Computed values

- YLiS₂ (I4₁/amd): PET-OMAD-S (machine-learned potential) C44 29.14 GPa, νH 0.241, polycrystalline longitudinal sound velocity 5.619 km/s, polycrystalline shear wave velocity 3.280 km/s, elastic Debye temperature θD 400.1 K
- Hg₃S₂Se (P3m1): Stillinger-Weber (force field) C44 20.00 GPa, νH 0.341, polycrystalline longitudinal sound velocity 3.410 km/s, polycrystalline shear wave velocity 1.675 km/s, elastic Debye temperature θD 188.9 K
- Sn₄SbP₂ (R-3m): SevenNet-0 (machine-learned potential) C44 30.50 GPa, νH 0.293, polycrystalline longitudinal sound velocity 3.172 km/s, polycrystalline shear wave velocity 1.716 km/s, elastic Debye temperature θD 193.8 K
- CsKCa2Bi2 (P4mm): hybrid DFT (HSE06) C44 4.51 GPa, νH 0.293, polycrystalline longitudinal sound velocity 2.550 km/s, polycrystalline shear wave velocity 1.380 km/s, elastic Debye temperature θD 130.2 K
- Mo₂WTa (P4/mmm): EAM (force field) C44 115.7 GPa, νH 0.311, polycrystalline longitudinal sound velocity 5.356 km/s, polycrystalline shear wave velocity 2.804 km/s, elastic Debye temperature θD 368.6 K
- AlRe₈TiZr₂ (P3m1): MACE-MPA-0 (machine-learned potential) C44 60.30 GPa, Γ-point frequency of the computational cell's topmost phonon branch 235.6 cm⁻¹, energy of mixing ΔE_mix (reference states: Ti₃Re₈Al and Zr₃Re₈Al, both in space group P3m1) -1.474 meV atom⁻¹, νH 0.372, polycrystalline longitudinal sound velocity 5.114 km/s, polycrystalline shear wave velocity 2.307 km/s
- Ti4C2AsP (P-6m2): PET-OMat-S (machine-learned potential) C44 156.0 GPa, νH 0.234, polycrystalline longitudinal sound velocity 7.891 km/s, polycrystalline shear wave velocity 4.649 km/s, elastic Debye temperature θD 652.6 K
- CoNiCu6 (R3m): PET-OMat-S (machine-learned potential) C44 47.55 GPa, νH 0.334, polycrystalline longitudinal sound velocity 5.086 km/s, polycrystalline shear wave velocity 2.537 km/s, elastic Debye temperature θD 375.2 K
- CuCa₂Sb (I4/mmm): DFT (r2SCAN) C44 23.76 GPa, νH 0.240, polycrystalline longitudinal sound velocity 4.337 km/s, polycrystalline shear wave velocity 2.538 km/s, elastic Debye temperature θD 284.3 K
- Hf3Zr3AuSb2 (P-62m): PET-OMat-S (machine-learned potential) C44 66.28 GPa, νH 0.327, polycrystalline longitudinal sound velocity 4.085 km/s, polycrystalline shear wave velocity 2.070 km/s, elastic Debye temperature θD 246.5 K
- Ga₃In₄BSb₈ (P3m1): PET-OMAD-S (machine-learned potential) C44 18.88 GPa, Γ-point frequency of the computational cell's topmost phonon branch 469.3 cm⁻¹, energy of mixing ΔE_mix (reference states: InBSb₂ and InGaSb₂, both in space group P3m1) -0.417 meV atom⁻¹, νH 0.303, Vickers hardness HV from an empirical formula 3.218 GPa, polycrystalline longitudinal sound velocity 3.621 km/s
- Ir₂Ta₂La (I4/mmm): PET-OMat-S (machine-learned potential) C44 45.60 GPa, νH 0.332
- Al₂MgSe₄ (I-42m): hybrid DFT (HSE06) C44 22.24 GPa, νH 0.283
- Ga₃IrCa (I4mm): PET-MAD-S 1.6 (machine-learned potential) C44 24.69 GPa, νH 0.369, polycrystalline longitudinal sound velocity 3.605 km/s, polycrystalline shear wave velocity 1.645 km/s, elastic Debye temperature θD 205.5 K
- Co₂VNb (P4/mmm): PET-OMat-S (machine-learned potential) C44 85.38 GPa, νH 0.329, polycrystalline longitudinal sound velocity 5.709 km/s, polycrystalline shear wave velocity 2.885 km/s, elastic Debye temperature θD 407.9 K
- Ba3NbFe2O9 (P-3m1): DFT (r2SCAN) (remark: doubtful) C44 65.30 GPa, νH 0.298
- BeCs₄P₂ (R-3m): PET-MAD-S 1.6 (machine-learned potential) C44 3.80 GPa, νH 0.374, polycrystalline longitudinal sound velocity 2.428 km/s, polycrystalline shear wave velocity 1.089 km/s, elastic Debye temperature θD 106.6 K
- Au₄La (I4/mmm): PET-OMat-S (machine-learned potential) C44 9.53 GPa, νH 0.434, polycrystalline longitudinal sound velocity 2.850 km/s, polycrystalline shear wave velocity 0.976 km/s, elastic Debye temperature θD 117.7 K
- Cd2ZnS2Te (P3m1): PET-OMAD-S+D3(BJ) (machine-learned potential) C44 13.02 GPa, νH 0.375, polycrystalline longitudinal sound velocity 3.831 km/s, polycrystalline shear wave velocity 1.715 km/s, elastic Debye temperature θD 197.3 K
- chalcopyrite-type SnZnSb₂: DFT (PBEsol) C44 29.64 GPa, νH 0.288, polycrystalline longitudinal sound velocity 3.700 km/s, polycrystalline shear wave velocity 2.018 km/s, elastic Debye temperature θD 213.1 K [measured: longitudinal speed of sound 4.03 km/s (corrected for porosity, at room temperature, by ultrasonic pulse echo, on a sintered polycrystal of 85% density), transverse speed of sound 2.3 km/s (corrected for porosity, at room temperature, by ultrasonic pulse echo, on a sintered polycrystal of 85% density), Debye temperature 243 K (polycrystal, from elastic constants, from pulse-echo speeds of sound extrapolated to zero porosity)]
- AlFe₂Hf (P4/mmm): SevenNet-0 (machine-learned potential) C44 62.94 GPa, νH 0.341
- GdCu2Ge2 (I4/mmm): PET-OMat-S (machine-learned potential) C44 56.69 GPa, νH 0.272, polycrystalline longitudinal sound velocity 4.467 km/s, polycrystalline shear wave velocity 2.501 km/s, elastic Debye temperature θD 320.6 K
- Al₂S₂Te (I4₁md): PET-OMAD-S+D3(BJ) (machine-learned potential) C44 27.63 GPa, Γ-point frequency of the computational cell's topmost phonon branch 487.1 cm⁻¹, νH 0.180, polycrystalline longitudinal sound velocity 4.167 km/s, polycrystalline shear wave velocity 2.604 km/s, elastic Debye temperature θD 298.7 K
- CsRbCa2Bi2 (P4mm): DFT (PBEsol) C44 5.49 GPa, νH 0.283, polycrystalline longitudinal sound velocity 2.486 km/s, polycrystalline shear wave velocity 1.367 km/s, elastic Debye temperature θD 129.7 K